{"compound": "SrCaAg₂AsP", "space_group": "P-3m1, no. 164", "system": "2 + 2 superlattice", "method": "MS2", "remark": "doubtful: it includes the strain energy of another functional's geometry", "formation energy from the elements [eV atom⁻¹]": -0.75}
{"compound": "SnAu", "space_group": "P6/mmm", "system": "2 + 2 superlattice", "method": "r2SCAN", "DOS within ~0.4 eV of EF [states/eV per atom]": 0.470}
{"compound": "BaSiGe", "space_group": "P2/m, no. 10", "system": "1 + 1 superlattice", "method": "PBEsol", "elastic Debye temperature θD [K]": 285.8}
{"compound": "Cr₂Fe₄CoRu intermetallic", "space_group": "P-4m2, no. 115", "system": "1 + 1 superlattice", "method": "r2SCAN", "remark": "doubtful: it includes the strain energy of another functional's geometry", "formation energy from the elements [eV atom⁻¹]": 0.26}
{"compound": "potassium zirconium titanium oxide K₂ZrTiO₆", "space_group": "Cm, no. 8", "system": "1 + 1 superlattice", "method": "rMS-RPBEl", "remark": "doubtful", "harmonic mean of the directional hole effective masses [m_0]": 4.839}
{"compound": "SnPbO2", "space_group": "P21/m", "system": "2 + 2 superlattice", "method": "HSE06+D3(BJ)", "theoretical energy gap [eV]": 1.04}
{"compound": "chalcopyrite zinc tin diarsenide", "method": "PBEsol", "atomic volume [Å³/atom]": 25.1, "lab value": "volume = 25.04 Å³/atom (diffraction)"}
{"compound": "magnesium gallium sulfide Mg₂Ga₂S₅", "system": "two-dimensional crystal, two layers, turned 180°, S over S", "method": "LDA", "CBM depth below vacuum [eV]": 4.46}
{"compound": "TiCo₂Rh intermetallic", "space_group": "P4/mmm, no. 123", "method": "LDA", "formation energy from the elements [eV atom⁻¹]": -0.44}
{"compound": "Ca₂Pt₂Zn intermetallic", "space_group": "Immm, no. 71", "method": "HSE06", "atomic volume [Å³/atom]": 21.2}
{"compound": "BaAu₂AlGa intermetallic", "space_group": "P2₁/m, no. 11", "system": "2 + 2 superlattice", "method": "MACE-MPA-0 (machine-learned potential)", "formation energy from the elements [eV atom⁻¹]": -0.60}
{"compound": "IrNi₄ intermetallic", "space_group": "I4/m, no. 87", "method": "r2SCAN", "remark": "doubtful: it includes the strain energy of another functional's geometry", "formation energy from the elements [eV atom⁻¹]": 0.01}
{"compound": "TiRh₄ZnCdAl", "space_group": "P4/mmm, no. 123", "system": "1 + 1 superlattice", "method": "PET-MAD-S 1.6 (machine-learned potential)", "stiffness matrix element C44 [GPa]": 88.25, "highest Γ-point phonon frequency of the simulation cell [cm^-1]": 300.7, "Poisson's ratio (Voigt–Reuss–Hill average)": 0.304, "isotropic aggregate VP [km s⁻¹]": 5.416, "speed of sound (shear waves, polycrystal) [km s⁻¹]": 2.873, "elastic Debye temperature θD [K]": 392.7}
{"compound": "Hf₂Ti₂Te₃Se₃", "space_group": "Pm, no. 6", "system": "1 + 1 superlattice", "method": "r2SCAN", "DOS within ~0.4 eV of EF [states/eV per atom]": 0.599}
{"compound": "NKN (KNaNb₂O₆)", "space_group": "P4mm, no. 99", "system": "2 + 2 superlattice", "method": "DD-RSH-CAM", "theoretical energy gap [eV]": 3.83}
{"compound": "La₂CuAuIn₂Ga₄", "space_group": "Pmm2, no. 25", "system": "2 + 2 superlattice", "method": "PET-MAD-S 1.6 (machine-learned potential)", "atomic volume [Å³/atom]": 21.3}
{"compound": "molybdenum manganese tin carbide Mo₃MnSn₂C₂", "space_group": "P3m1, no. 156", "method": "PBEsol", "atomic volume [Å³/atom]": 13.8}
{"compound": "gallium orthovanadate (GaVO₄)", "space_group": "I-4, no. 82", "method": "DSH", "median photon energy hν for optical transitions [eV]": 11.60}
{"compound": "WRh₂Co intermetallic", "space_group": "Ama2, no. 40", "method": "optPBE-vdW", "DOS within ~0.4 eV of EF [states/eV per atom]": 0.753, "spin polarization ratio near the Fermi energy [%]": -4.67, "maximum site-projected spin moment [Bohr magnetons]": 0.731}
{"compound": "NbVReMoB₄", "space_group": "Cm, no. 8", "system": "1 + 1 superlattice", "method": "r2SCAN", "formation energy from the elements [eV atom⁻¹]": -0.63}
{"compound": "Rb₂SrCaAsP", "space_group": "Pm, no. 6", "system": "2 + 2 superlattice", "method": "r2SCAN", "mean bond length at the As site for 4-fold coordination [Å]": 3.050, "mean bond length at the P site for 4-fold coordination [Å]": 2.975}
{"compound": "Ag₂SiTeSe₂", "space_group": "Cmc2₁, no. 36", "method": "r2SCAN", "formation energy from the elements [eV atom⁻¹]": -0.24}
{"compound": "Sc2Fe2CoAl", "space_group": "C2/m", "method": "r2SCAN", "theoretical energy gap [eV]": 0.00}
{"compound": "CuPt-ordered InGaAs₂", "method": "HSE06", "atomic volume [Å³/atom]": 25.6}
{"compound": "manganese iron cobalt silicide MnFeCo₂Si₂", "space_group": "P2₁/c, no. 14", "system": "2 + 2 superlattice", "method": "r2SCAN", "formation energy from the elements [eV atom⁻¹]": -0.38}
{"compound": "Co₂Cu intermetallic", "space_group": "I4/mmm, no. 139", "method": "r2SCAN", "DOS within ~0.4 eV of EF [states/eV per atom]": 0.721, "spin polarization ratio near the Fermi energy [%]": -63.18, "maximum site-projected spin moment [Bohr magnetons]": 1.829}
{"compound": "CoRuCuAl₂ intermetallic", "space_group": "Pmn2₁, no. 31", "system": "2 + 2 superlattice", "method": "HSE06", "DOS within ~0.4 eV of EF [states/eV per atom]": 0.260, "spin polarization ratio near the Fermi energy [%]": -11.61, "maximum site-projected spin moment [Bohr magnetons]": 1.738}
{"compound": "neptunyl difluoride (NpO₂F₂)", "system": "two-dimensional crystal, two layers, parallel, O over F", "method": "rev-vdW-DF2", "maximum site-projected spin moment [Bohr magnetons]": 1.089, "interlayer binding energy Eb of the two sheets [J m⁻²]": 0.148}
{"compound": "TiW2Mn", "space_group": "P4/nmm", "method": "PBEsol", "DOS within ~0.4 eV of EF [states/eV per atom]": 0.605}
{"compound": "Ga₂TeSe", "system": "two-dimensional crystal", "method": "HSEsol", "theoretical Eg (direct) [eV]": 2.050}
{"compound": "MnNi₅ intermetallic", "space_group": "Amm2, no. 38", "method": "PBEsol", "magnetic moment [μB/atom]": 0.92}
{"compound": "Fe₂Pt₂NiAuCu₂", "space_group": "P-4m2, no. 115", "system": "1 + 1 superlattice", "method": "r2SCAN+rVV10", "DOS within ~0.4 eV of EF [states/eV per atom]": 0.412, "spin polarization ratio near the Fermi energy [%]": -42.44, "maximum site-projected spin moment [Bohr magnetons]": 3.325}